Formula & Space group & System & Functional & Remark & Result & experiment \\
\hline
Sc6Ir3NiPd2 & Cmmm & - & PBEsol & - & B_0 149 GPa & - \\
CdZn2S3 & I-4m2 & +1.5% biaxial strain in the (001) plane & PBE0 & - & computed band-gap energy 3.44 eV & - \\
rock salt titanium mononitride & Fm-3m & +1% biaxial strain in the (001) plane & GFN1-xTB (tight binding) & - & atomic volume 9.3 A^3/atom & unstrained TiN (Fm-3m): volume = 9.51 Å³/atom (diffraction) \\
B3PAsSb & P3m1 & -2.25% biaxial strain in the (0001) plane & PET-MAD-S 1.6 (machine-learned potential) & - & lowest optical-branch frequency at the BZ center (negative for an imaginary mode) 101.2 cm^-1; lattice thermal conductivity (κ_xx + κ_yy + κ_zz)/3 at 300 K 227.0 W/mK; phonon thermal conductivity κ_ph in the plane normal to c at 300 K 283.9 W/mK; κ_L along the c axis at 300 K 113.3 W/mK; average κ_L at 300 K (isotopically pure) 265.1 W/mK & - \\
ordered Mg0.5Zn0.5Se & R3m & at 6 GPa & DD-r2SCANH & - & computed band-gap energy 3.66 eV & - \\
YZn2Si2 & C2/m & - & vdW-DF3-opt2 & doubtful: it includes the strain energy of another functional's geometry & formation energy -0.35 eV atom⁻¹ & - \\
ordered CaBr0.5Cl3.5 & P1 & - & PET-MAD-S 1.6 (machine-learned potential) & - & shear sound speed (polycrystalline) 1.820 km/s; Debye temperature Θ_D from the average sound velocity 201.4 K & - \\
ordered Mo0.5W0.5Ge2 & Cmmm & at 9 GPa & r²SCAN & - & cell parameter a 4.626 Å; unit cell dimension b 8.071 Å; unit-cell parameter c 4.627 Å; volumetric mass density 10.96 g/cm^3; mean nearest-neighbour distance 2.639 Å; minimum distance from Mo to its nearest neighbors 2.660 Å & - \\